compound; space group; functional; heat of formation [eV/atom]; experiment
MgNi3C; Pm-3m; HSE06+D3; -0.15; -
Cs4Ge(P2Se6)2; Pca21; r2SCAN; -0.70; -
spinel magnesium chromite; -; LAK; -2.72; formation enthalpy -2.641 eV/atom (298 K)
cubic sodium chlorate; -; RPBE; -0.53; formation enthalpy -365.8 kJ/mol (cubic)
tetragonal rutile tin dioxide; -; PBE+D3; -1.71; formation enthalpy -138.8 kcal/mol (rutile)
rock-salt zirconium nitride; Fm-3m; r2SCAN; -1.94; formation enthalpy -87 kcal/mol (298 K)
gamma-Si3N4; Fd-3m; B3LYP; -0.87; formation enthalpy -776 kJ/mol (powder, oxide melt drop solution calorimetry)
alpha-germanium selenide; -; vdW-DF2; -0.31; formation enthalpy -50.3 kJ/mol (298.15 K)
trinickel boride (Ni3B); Pnma; PBEsol; -0.30; formation enthalpy -88.9 kJ/mol (orthorhombic, 298 K)
Hg3AsS4Cl; P63mc; r²SCANh; -0.34; -
aluminum oxychloride (AlOCl); Pmmn; vdW-DF-cx; -2.52; formation enthalpy -794.8 kJ/mol (powder, 298 K, solution calorimetry)
Th7Rh3; P63mc; HSE06; -0.70; formation enthalpy -757.3 kJ/mol (hexagonal, 298 K)
lanthanum oxybromide (LaOBr); P4/nmm; rVV10; -3.13; -
MgCu2; Fd-3m; r²SCAN0; -0.12; formation enthalpy -33.9 kJ/mol (MgCu2 type (C15), 298 K)
LuAu2; I4/mmm; r²SCANh; -0.92; -
Au2HfAl; Fm-3m; PBE+D3; -0.51; -